DFT results

r²SCAN predicts that KSr2BiTi4O12 (#99) has an average volume per atom of 12.3 Å3/atom.
r2SCAN+U gives Zn2Mo3O8 (#186) an average volume per atom of 11.0 Å3/atom. In experiments on it, the volume is 10.94 Å³/atom (diffraction).
r²SCAN gives Ta3Ge (Pnma) an average volume per atom of 17.3 Å3/atom.
r²SCAN predicts that MgIr2S4 (#227) has an average volume per atom of 18.7 Å3/atom.
r²SCAN gives Ca3Ga4O9 (Cmm2) an average volume per atom of 13.3 Å3/atom. Experimentally, it has a volume of 13.39 Å³/atom (diffraction).
PBEsol predicts that La2Nb12W3O37 (C2/m) has an average volume per atom of 13.5 Å3/atom.
r2SCAN+rVV10 predicts that NaInSeS (#160) has an average volume per atom of 22.1 Å3/atom.
r²SCAN predicts that LaYO2Te (I4mm) has an average volume per atom of 20.8 Å3/atom.